First-principles data

With DFT-LDA, we obtain for CuBS2 in I-42d an enthalpy of formation of -0.53 eV atom⁻¹. With DFT-LDA, we obtain for tetragonal CoCuSn4 in #123 an enthalpy of formation of -0.09 eV atom⁻¹. Calculations on trigonal BaMgAg2V2O8 in #147 with HSE06 hybrid DFT yield an enthalpy of formation of -2.22 eV atom⁻¹. With DFT (PBEsol), we obtain for monoclinic SrCa3Cl4Br4 in #8 an enthalpy of formation of -2.35 eV atom⁻¹. Calculations on MgHf2Zr in P4mm with DFT (PBEsol) yield an enthalpy of formation of 0.02 eV atom⁻¹. Calculations on CdHg2BeTe4 in I-4 with r2SCAN+D3(BJ)-ATM yield an enthalpy of formation of -0.32 eV atom⁻¹. Calculations on orthorhombic TiCrSn2O8 in #71 with DFT-LDA (remark: doubtful: it includes the strain energy of another functional's geometry) yield an enthalpy of formation of -2.26 eV atom⁻¹. Experimentally, HfO2 (P21/c) has a formation enthalpy of -1145 kJ/mol (298 K, Barin thermochemical tables). With r2SCAN+D3(BJ)-ATM, we obtain for monoclinic HfO2 in P21/c an enthalpy of formation of -3.83 eV atom⁻¹. With DFT (PBEsol), we obtain for HfVB4 in Pmma (2 + 2 superlattice) an enthalpy of formation of -0.86 eV atom⁻¹. With optB88-vdW, we obtain for Cd2Hg2SSeTe2 in Amm2 an enthalpy of formation of -0.37 eV atom⁻¹. With WC, we obtain for monoclinic Al2Ga2GeSb2Te in #5 (remark: doubtful: it includes the strain energy of another functional's geometry) an enthalpy of formation of -0.14 eV atom⁻¹. Calculations on tetragonal MgLa2Y in #99 with SOGGA yield an enthalpy of formation of -0.04 eV atom⁻¹. With HSE06 hybrid DFT, we obtain for tetragonal Sc3PdNi2 in #123 an enthalpy of formation of -0.68 eV atom⁻¹. With vdW-DF3-opt1, we obtain for tetragonal Na2AlH5 in #123 an enthalpy of formation of -0.21 eV atom⁻¹. With r2SCAN meta-GGA, we obtain for tetragonal Sr3Sc2Li2O5Se2 in #139 an enthalpy of formation of -2.91 eV atom⁻¹. Calculations on monoclinic Cs2BaZn2Se3S in #8 with PET-OMat-S (machine-learned potential) yield an enthalpy of formation of -1.20 eV atom⁻¹. With r2SCAN-L, we obtain for PtMn3B2 in Fmm2 (remark: doubtful: it includes the strain energy of another functional's geometry) an enthalpy of formation of -0.18 eV atom⁻¹. Calculations on cubic LiAlSi in #216 with DFT (PBEsol) yield an enthalpy of formation of -0.22 eV atom⁻¹. With r2SCAN+D4, we obtain for monoclinic Li3H3P2 in #6 (remark: doubtful) an enthalpy of formation of -0.40 eV atom⁻¹. Calculations on tetragonal Tl3Cd2Cl7 in #139 with vdW-DF2 yield an enthalpy of formation of -1.29 eV atom⁻¹. Calculations on monoclinic Lu6N3S2O in #12 with DFT (PBEsol) yield an enthalpy of formation of -2.07 eV atom⁻¹. Calculations on orthorhombic Ti3Cu2NiGaAl2 in #38 with BLYP (remark: doubtful: it includes the strain energy of another functional's geometry) yield an enthalpy of formation of -0.36 eV atom⁻¹. Calculations on orthorhombic Sr2PdPtCd6 in #38 with optB88-vdW (remark: doubtful: it includes the strain energy of another functional's geometry) yield an enthalpy of formation of -0.43 eV atom⁻¹. Calculations on CsK2Br3 in P-3m1 with HSE06 hybrid DFT yield an enthalpy of formation of -1.93 eV atom⁻¹. Calculations on tetragonal Sc2VAlN in #123 with MACE-MPA-0 (machine-learned potential) yield an enthalpy of formation of -0.96 eV atom⁻¹. Calculations on orthorhombic lanthanum orthoniobate (LaNbO4) in #36 with HSE06 hybrid DFT yield an enthalpy of formation of -3.24 eV atom⁻¹. Calculations on monoclinic SrPbZnO2ICl in #8 with MACE-MPA-0 (machine-learned potential) yield an enthalpy of formation of -1.76 eV atom⁻¹. With r2SCAN+rVV10, we obtain for rhombohedral CoCr2SnO6 in #146 an enthalpy of formation of -2.01 eV atom⁻¹. With MACE-MPA-0 (machine-learned potential), we obtain for orthorhombic VFeIrPt in #47 an enthalpy of formation of -0.41 eV atom⁻¹. Calculations on tetragonal ZrAuAl2 in #123 with LAK yield an enthalpy of formation of -0.54 eV atom⁻¹. Calculations on monoclinic SrNbSbO6 in #8 with r2SCAN meta-GGA yield an enthalpy of formation of -2.51 eV atom⁻¹. Calculations on trigonal CdSnTeO6 in #149 with RPA@r2SCAN yield an enthalpy of formation of -1.46 eV atom⁻¹.